Calculated properties

Ta2TiN3 (space group P-6) by revPBE -> atomic volume 11 Å³ per atom
WTiCGe (space group R3m) by GGA-PBE -> atomic volume 14 Å³ per atom
ordered Hf0.4Ti0.6O2 (space group R-3m), under 5 GPa pressure by r2SCAN+rVV10 -> atomic volume 10 Å³ per atom
Li2TaNbO6 (space group P4/m) by GGA-PBEsol -> atomic volume 11 Å³ per atom
TeMoO6 (space group I4/m) by SevenNet-l3i5 (machine-learned potential) -> atomic volume 13 Å³ per atom
Ba2SrHf3O9 (space group P-3m1) by MACE-MPA-0 (machine-learned potential) -> atomic volume 15 Å³ per atom
zinc-blende SiGe (space group F-43m) by PET-OMat-S (machine-learned potential) -> atomic volume 22 Å³ per atom
Sr2HfPbO6 (space group Fm-3m) by MACE-MPA-0 (machine-learned potential) -> atomic volume 15 Å³ per atom
ordered Ga0.5Al0.5P (space group R3m), -2.25% (11-20) biaxial strain by DFT-LDA -> atomic volume 19 Å³ per atom
diamond-cubic Ge (space group Fd-3m) by r²SCAN -> atomic volume 23 Å³ per atom [expt.: volume = 22.64 Å³/atom (298 K, diffraction)]
TiSn (space group P-3m1) by GGA-PBE -> atomic volume 24 Å³ per atom
Li2BiSbS4 (space group Pmma) by GGA-PBEsol -> atomic volume 21 Å³ per atom
Cd4Zn4S3Te5 (space group P3m1) by Stillinger-Weber (force field) -> atomic volume 27 Å³ per atom
HfTaO4 (space group R-3m), -1.5% uniaxial strain along [0001] by GGA-PBEsol -> atomic volume 10 Å³ per atom
Cd3PbTe4 (space group Amm2) by AM05 -> atomic volume 38 Å³ per atom
Pt3Ni3P2 (space group P-4m2) by GGA-PBEsol -> atomic volume 13 Å³ per atom